DFT results

orthorhombic Mo1 O9 W2 in Cmmm, no. 65 (biaxially strained by +3% in the (100) plane) was studied in HSE06@PBE, where its theoretical bandgap energy equals 1.74 eV.
Within PBE0@PBE, monoclinic ordered Cd₀.₂₅Hg₀.₂₅Zn₀.₅S in Cm, no. 8 (biaxially strained by -3.6% in the (010) plane) is found to have a theoretical bandgap energy of 2.63 eV.
orthorhombic Bi1 Hf2 K1 O6 in Pmm2, no. 25 was studied in HSE06@PBE, where its theoretical bandgap energy equals 4.93 eV.
A sheet of P1 Si1 (using the GeP cell parameters) was studied in PBEsol+D3, where its theoretical bandgap energy equals 1.53 eV.
Within GW (G0W0 from PBE), cubic Cl1 Tl1 in Fm-3m, no. 225 is found to have a theoretical bandgap energy of 3.95 eV. When Cl1 Tl1 (cubic, Pm-3m) is measured, the band gap is 3.2 eV.
MnTe in P63/mmc was studied in WC, where its theoretical bandgap energy equals 0.00 eV. In experiments on it, the band gap is 1.3 eV (roughly, an indirect gap, at liquid-helium temperature, on a bulk sample).
Within GW (G0W0 from PBE), WO3 in Pm-3m (-1% biaxial strain in the (001) plane) is found to have a theoretical bandgap energy of 0.88 eV. Experiment gives unstrained WO3 (phase not stated) a band gap of 2.8 eV (indirect, approximate).
Within PBE0, trigonal Al1 Ga1 N3 Y1 in P3m1, no. 156 (using the YScAlN₃ cell parameters) is found to have a theoretical bandgap energy of 2.88 eV.
Within optB88-vdW, tetragonal Hf1 O6 Sn3 in P4/mmm, no. 123 (P = 4 GPa) is found to have a theoretical bandgap energy of 1.96 eV.
orthorhombic Br1 S1 Sb1 in Pnma, no. 62 was studied in GLLB-SC, where its theoretical bandgap energy equals 2.76 eV. Measurements on it find an optical gap of 2.2 eV (approximate, light absorption).
Within r²SCAN, MnMgSe2 in R3m (remark: not the ground state) is found to have a theoretical bandgap energy of 1.54 eV.
Within GGA-PBEsol, tetragonal Bi1 K1 Mg1 in P4/nmm, no. 129 is found to have a theoretical bandgap energy of 0.46 eV. As measured, it has a band gap of 0.02 eV (single crystal, 5.2 K, scanning tunnelling spectroscopy).
Within GGA-PBEsol, orthorhombic Au5 Pd1 Sn2 in Pmm2, no. 25 is found to have a theoretical bandgap energy of 0.00 eV.
Within PBE0@PBE, hexagonal ordered InGa₀.₅Al₀.₅O₃ in P-6m2, no. 187 (biaxially strained by -0.75% in the (0001) plane) is found to have a theoretical bandgap energy of 3.95 eV.
Within RPBE, In2GaAl3N6 in P31m (-1.2% uniaxial strain along [0001]) is found to have a theoretical bandgap energy of 1.67 eV.
tetragonal B2 P1 Sb1 in P-4m2, no. 115 was studied in HSE06@PBE, where its theoretical bandgap energy equals 1.16 eV.